Calculated properties

At the r2SCAN level, Mo11CoSi24 (molybdenum cobalt silicide) [P1, No. 1] shows a formation energy from the elements of -0.37 eV/atom.
According to r2SCAN, Cu6SnWS8 (copper tin tungsten sulfide) [P-4m2, No. 115] has a formation energy from the elements of -0.44 eV/atom.
According to r2SCAN, Pd8ZnSb2 (palladium zinc antimonide) [R-3c, No. 167] has a formation energy from the elements of -0.41 eV/atom.
At the r2SCAN level, alpha-GaO(OH) [Pnma] shows a formation energy from the elements of -1.72 eV/atom. As measured, it has a formation enthalpy of -705.1 kJ/mol (powder, from solubility measurements and heat-capacity entropy).
At the r2SCAN level, CdAg2GeSeS3 [Cm, No. 8] shows a formation energy from the elements of -0.42 eV/atom.
At the r2SCAN+rVV10 level, BiInO2 (bismuth indium oxide) [R-3m, No. 166] shows a formation energy from the elements of -1.41 eV/atom.
According to r2SCAN+rVV10, strontium zirconium selenide (SrZrSe3) [Pnma, No. 62] has a formation energy from the elements of -1.90 eV/atom.
According to r2SCAN, La2Au5Sn3 [P-4m2] has a formation energy from the elements of -0.65 eV/atom.